Simulation summary

[DFT (PBEsol)] MgCd₂Se₃ in Cmc2₁, no. 36, biaxially strained by +1% in the (001) plane: lowest optical phonon at the zone centre (negative if imaginary) = 37.21 cm⁻¹
[MS1] AlIn₅As₆ in P-31m, no. 162: formation energy = -0.02 eV/atom
[PET-OMat-S+D3(BJ) (machine-learned potential)] HgZn₂SSe₂ in Imm2, no. 44 (remark: without LO-TO splitting): highest zone-center phonon = 275 cm-1
[rVV10] YPSe4 in P-1: formation energy = -0.80 eV/atom
[MACE-MPA-0 (machine-learned potential)] SrZrTeO₆ in P312, no. 149: bulk modulus = 84 GPa
[r2SCAN+D3(BJ)-ATM] tetragonal scheelite bismuth vanadate, biaxially strained by +1% in the (001) plane: volume = 12.7 Å³/atom [experiment: unstrained BiVO4 (Pbcn): volume = 13.51 Å³/atom (diffraction)]
[DFT (r2SCAN)] Co₃Ga in I4/mmm, no. 139: magnetic moment = 1.24 μB/atom
[DFT (PBEsol)] Ga₂STe₂ in I4₁md, no. 109: electron effective mass = 0.39 m_e
[PET-OMat-S (machine-learned potential)] Al₂Se₂Te in I4₁md, no. 109, 2 GPa: volume = 27.5 Å³/atom
[mTASK] NaTlFe₂O₄ in C2, no. 5: largest spin moment on one atom = 3.918 μB
[Stillinger-Weber (force field)] 8H-zinc sulfide, -3.6% biaxial strain in (10-10), no Poisson relaxation (remark: without LO-TO splitting): highest zone-center phonon = 572 cm-1 [experiment: unstrained ZnS (F-43m): highest zone-centre phonon = 277 cm⁻¹ (Raman scattering at room temperature)]
[DFT (r2SCAN)] Na₃InP₂O₈ in C2/m, no. 12: hole mass (harmonic mean over directions) = 2.079 m_e
[DFT (PBEsol)] MgAl₂Se₄ in I-42m, no. 121: volume = 24.7 Å³/atom
[DFT (PBEsol)] Rb₃TlIn₄Se₄ in Cm, no. 8: mean distance from Rb to its 14 nearest neighbours = 3.847 Å, mean distance from Tl to its 14 nearest neighbours = 3.836 Å
[HISS+SOC] Al2IBr in C2/m, on the lattice of Ga2IBr: computed smallest direct gap = 1.627 eV
[DFT (PBEsol)] CaCd2Sb2 in C2/m (remark: doubtful: the gap is so narrow that the bands may be crossed or inverted): computed band gap = 0.12 eV
[DFT (PBEsol)] BiNbO₄ (bismuth niobate) in Cmc2₁, no. 36, biaxially strained by -1% in the (001) plane (remark: without LO-TO splitting): highest zone-center phonon = 856 cm-1 [experiment: unstrained BiNbO4 (Pnna): highest zone-centre phonon = 894 cm⁻¹ (powder, Raman scattering at room temperature)]
[PET-OMAD-S (machine-learned potential)] A15 V₃Ir in Pm-3n, no. 223, biaxially strained by +1.2% in the (111) plane: lowest optical phonon at the zone centre (negative if imaginary) = 127.9 cm⁻¹
[DFT (LDA)] Zn₂Y in P6/mmm, no. 191: volume = 18.6 Å³/atom
[optB88-vdW] IrPt₂Ag in Pmmm, no. 47: formation energy = 0.13 eV/atom
[r2SCAN+D3(BJ)] SiN (silicon mononitride) in Pnnm, no. 58: formation energy = -1.02 eV/atom
[OFR2] CaAuLi in Imm2, no. 44, at the lattice parameters of CaAuAg: density of states within about 0.2 eV of the Fermi level = 0.467 states/eV per atom
[DFT (PBEsol)] PdAuIn in Imma: lowest optical phonon at the zone centre (negative if imaginary) = 28.39 cm⁻¹
[DFT (PBEsol)] In₂B₅Sb₇ in R3m, no. 160: formation energy = 0.35 eV/atom
[MACE-MPA-0 (machine-learned potential)] MgTiTa in P4/nmm: shear modulus (Hill average) = 27.90 GPa, Young's modulus (Hill average) = 74.18 GPa, elastic constant C11 = 96.64 GPa, elastic constant C12 = 65.83 GPa, elastic constant C13 = 65.11 GPa, elastic constant C33 = 75.93 GPa
[EAM (force field)] PtAu in P6₃/mmc, no. 194: volume = 17.1 Å³/atom
[MS0] SrMgAgAl₂ in Imm2, no. 44 (remark: doubtful: it includes the strain energy of another functional's geometry): formation energy = -0.29 eV/atom
[DFT (PBEsol)] Hf₃B₄ in Immm, no. 71 (remark: without LO-TO splitting): highest zone-center phonon = 743 cm-1
[PET-MAD-S 1.6 (machine-learned potential)] Ga₆N₂P₂SbAs in P1, no. 1: elastic Debye temperature = 393.7 K
[DFT (PBEsol)] TiZrNi₂ in Amm2, no. 38: formation energy = -0.41 eV/atom
[DFT (r2SCAN)] LiNa₃I₄ in I-42m, no. 121: hole mass (harmonic mean over directions) = 1.289 m_e, highest zone-centre vibration of the computed cell = 264.2 cm⁻¹
[hybrid DFT (HSE06)] Cs₃RbTe₂ in P-4m2, no. 115: computed smallest direct gap = 2.572 eV, hole mass (harmonic mean over directions) = 1.957 m_e, shear modulus (Hill average) = 4.52 GPa, Young's modulus (Hill average) = 11.91 GPa, elastic constant C11 = 16.71 GPa, elastic constant C12 = 8.61 GPa